First-principles data

We ran r²SCAN on SrCa2F6 (P-31m) (ε_biax = +1.6% in the (0001) plane, all other strains zero) (remark: without LO-TO splitting) and found that its highest zone-center phonon is 374 cm-1.
We ran r²SCAN on BaMgTiSe4 (P4/nbm) (remark: without LO-TO splitting) and found that its highest zone-center phonon is 381 cm-1.
When TaCdI4 (C2/m) is calculated with rVV10 (remark: doubtful: the cells may be in different spin or electronic states, so their differences needn't come from the stated change; without LO-TO splitting), the highest zone-center phonon is 159 cm-1.
When elpasolite-type Cs2NaAlF6 ((001) plane strained biaxially by -1%) is calculated with PBEsol (remark: without LO-TO splitting), the highest zone-center phonon is 524 cm-1.
We ran HSE06 on CrMoNi8 (P4/m) (remark: without LO-TO splitting) and found that its highest zone-center phonon is 281 cm-1.
We ran PBEsol on HfFeIrIn (F-43m) (-1.2% biaxial strain in the (110) plane) (remark: without LO-TO splitting) and found that its highest zone-center phonon is 227 cm-1.
We ran PBEsol on BeZn4SeTe4 (Imm2) (+1.5% biaxial strain in the (100) plane) (remark: without LO-TO splitting) and found that its highest zone-center phonon is 460 cm-1.
When Au2GaBS4 (I-4) is calculated with PBEsol (remark: without LO-TO splitting), the highest zone-center phonon is 597 cm-1.
When B5N4Sb (Imm2) is calculated with PET-OMat-S (machine-learned potential) (remark: without LO-TO splitting), the highest zone-center phonon is 1039 cm-1.
When Li3Lu2ScPt3Si3 (Imm2) is calculated with r²SCAN (remark: without LO-TO splitting), the highest zone-center phonon is 405 cm-1.
When K6O2S (P-31m) (at 1.5 gigapascals) is calculated with r²SCAN (remark: without LO-TO splitting), the highest zone-center phonon is 324 cm-1.
When B33 NiTi (Cmcm) (-1.5% biaxial strain in the (001) plane, other dimensions held) is calculated with HSE06 (remark: without LO-TO splitting), the highest zone-center phonon is 277 cm-1.
We ran PBEsol on In3P2 (R-3m) (lattice parameters set to In3As2 values) (remark: without LO-TO splitting) and found that its highest zone-center phonon is 190 cm-1.
We ran HSE06 on Pd7In (I4/mmm) (+1% uniaxial strain along [100]) (remark: without LO-TO splitting) and found that its highest zone-center phonon is 207 cm-1.
When Hf3InB (Pm-3m) is calculated with PBEsol (remark: without LO-TO splitting), the highest zone-center phonon is 639 cm-1.
We ran HSE06 on Ba2Al4Si3Sn (P-4m2) (remark: without LO-TO splitting) and found that its highest zone-center phonon is 349 cm-1.
We ran HSE06 on Ga3AsS2 (Immm) (remark: without LO-TO splitting) and found that its highest zone-center phonon is 240 cm-1.
We ran r²SCAN on AlHfTaO6 (P42nm) (on the lattice of ScHfTaO6) (remark: without LO-TO splitting) and found that its highest zone-center phonon is 762 cm-1.
We ran r²SCAN on AgBaIrH6 (F-43m) (lattice parameters set to NaBaIrH6 values) (remark: without LO-TO splitting) and found that its highest zone-center phonon is 2025 cm-1.
We ran r²SCAN on ilmenite CdSnO3 (uniaxially strained by -0.75% along [11-20]) (remark: without LO-TO splitting) and found that its highest zone-center phonon is 625 cm-1.
Experimentally, NaBr (Fm-3m) has a highest zone-centre phonon of 135 cm⁻¹ (film, far-infrared transmission). We ran PBEsol on B1 NaBr (sheared by +3.38% between the [110] and [001] axes) (remark: without LO-TO splitting) and found that its highest zone-center phonon is 140 cm-1.
We ran PBEsol on Mg6S5Te (Cm) (remark: without LO-TO splitting) and found that its highest zone-center phonon is 375 cm-1.
When ScCo2Pb (Fm-3m) is calculated with HSE06 (remark: doubtful; without LO-TO splitting), the highest zone-center phonon is 238 cm-1.
When Mg2GeSn (I4/mmm) is calculated with PBEsol (remark: without LO-TO splitting), the highest zone-center phonon is 219 cm-1.
We ran Stillinger-Weber (force field) on Cd5SeTe4 (R3m) ((0001) plane strained biaxially by -3%) (remark: without LO-TO splitting) and found that its highest zone-center phonon is 244 cm-1.
We ran PBEsol on Au2In (I4/mmm) (remark: without LO-TO splitting) and found that its highest zone-center phonon is 151 cm-1.
We ran PBEsol on SrPdCuGe2 (I-4m2) (at 8 gigapascals) (remark: without LO-TO splitting) and found that its highest zone-center phonon is 244 cm-1.
We ran EAM (force field) on AuAg3 (I4/mmm) (remark: without LO-TO splitting) and found that its highest zone-center phonon is 172 cm-1.
When SnGe5 (P3m1) is calculated with LDA (remark: without LO-TO splitting), the highest zone-center phonon is 281 cm-1.
We ran r²SCAN on ReNi5 (Cmmm) (remark: without LO-TO splitting) and found that its highest zone-center phonon is 280 cm-1.
We ran rVV10 on HPbSeCl (C2/m) ((001) plane strained biaxially by -1.5%) (remark: without LO-TO splitting) and found that its highest zone-center phonon is 2262 cm-1.
We ran r²SCAN on V4FeMo3 (Fmmm) (remark: without LO-TO splitting) and found that its highest zone-center phonon is 318 cm-1.